Measurements on undoped ZnTe (cubic, F-43m) find a band gap of 2.25 eV (300 K). Within DFT (LDA), Co substituting for Zn in ZnTe in F-43m (1 in 27) is found to have a theoretical max. energy gap near E_F of 0.395 eV and a theoretical E_LUMO − E_HOMO of 0.395 eV. Within DFT-HSE06, the point defect La_Ba (6-fold site) in Ba5Co5O14 in P-3m1, No. 164 (on 1 of 5 sublattice sites) (remark: doubtful) is found to have a theoretical max. energy gap near E_F of 1.573 eV. Within DFT-r2SCAN, V substituting for Sb in SnSb2Te4 in R-3m (1 in 8) (remark: doubtful: the moment doesn't fit the electron count, so bands are partly filled on this k-mesh) is found to have a theoretical max. energy gap near E_F of 0.345 eV and a theoretical E_LUMO − E_HOMO of 0.000 eV. Within DFT-HSE06, the point defect P_Ga^0 (site 1 of 5) in Ga5AlNP5 in Pm, No. 6 (24-atom supercell) is found to have a theoretical max. energy gap near E_F of 0.436 eV and a theoretical E_LUMO − E_HOMO of 0.254 eV. Within SCAN0, the point defect Al_Ga (site 3 of 7) in ordered In0.125Ga0.875P in R3m, No. 160 (on 1 of 21 sublattice sites) is found to have a theoretical max. energy gap near E_F of 2.830 eV and a theoretical E_LUMO − E_HOMO of 2.830 eV. Within DFT-HSE06, the point defect Cr_Ge in Zr3GeO8 in I-42m, No. 121 (on 1 of 4 sublattice sites) is found to have a theoretical max. energy gap near E_F of 4.095 eV, a theoretical E_LUMO − E_HOMO of 4.095 eV, a net μ_spin per cell of 2 Bohr magnetons and a maximum spin magnetic moment on a single atom of 1.699 Bohr magnetons. In experiments on GaSe (R3m), the band gap is 2.0 eV. Within SOGGA11, γ-gallium selenide is found to have a theoretical max. energy gap near E_F of 1.172 eV and a theoretical E_LUMO − E_HOMO of 1.172 eV. RbMnO6I in P312 was studied in B3LYP, where its theoretical max. energy gap near E_F equals 3.551 eV, its theoretical E_LUMO − E_HOMO equals 3.551 eV and its maximum spin magnetic moment on a single atom equals 2.856 Bohr magnetons. Within HISS+SOC, the point defect Pt_Pd in PdGeS3 in C2/m, No. 12 (25% Pt substitution) is found to have a theoretical max. energy gap near E_F of 2.685 eV and a theoretical E_LUMO − E_HOMO of 2.685 eV. Within TASK, the point defect S_Pb^0 (site 2 of 2) in Pb3Sn3S4Se2 in P-1, No. 2 (36-atom supercell) is found to have a theoretical max. energy gap near E_F of 0.655 eV and a theoretical E_LUMO − E_HOMO of 0.655 eV. Within rSCAN, the point defect Br_Se in pyrite-type MgSe2 in Pa-3, No. 205 (on 1 of 16 sublattice sites) is found to have a theoretical max. energy gap near E_F of 0.978 eV and a theoretical E_LUMO − E_HOMO of 0.978 eV. As measured, undoped CdGeAs2 (I-42d) has a band gap of 0.57 eV. The point defect Mo_Cd in chalcopyrite cadmium germanium arsenide (on 1 of 8 sublattice sites) was studied in PBE0, where its theoretical max. energy gap near E_F equals 0.937 eV and its theoretical E_LUMO − E_HOMO equals 0.937 eV. ZnN6 in C2 was studied in M06-SX, where its theoretical max. energy gap near E_F equals 5.505 eV and its theoretical E_LUMO − E_HOMO equals 5.505 eV. Within DFT-HSE06, Y substituting for Ca in CaB2H8 in P42/m (1 in 4) is found to have a theoretical max. energy gap near E_F of 4.947 eV, a theoretical E_LUMO − E_HOMO of 1.065 eV, a net μ_spin per cell of 1 Bohr magnetons and a maximum spin magnetic moment on a single atom of 0.297 Bohr magnetons. Within DFT-HSE06, a neutral Cu interstitial in Al5P2Sb3 in I-4m2 (50-atom cell) is found to have a theoretical max. energy gap near E_F of 1.238 eV and a theoretical E_LUMO − E_HOMO of 0.000 eV. Ga3AlAs2Sb2 in Pm was studied in DFT-HSE06, where its theoretical max. energy gap near E_F equals 0.410 eV and its theoretical E_LUMO − E_HOMO equals 0.410 eV.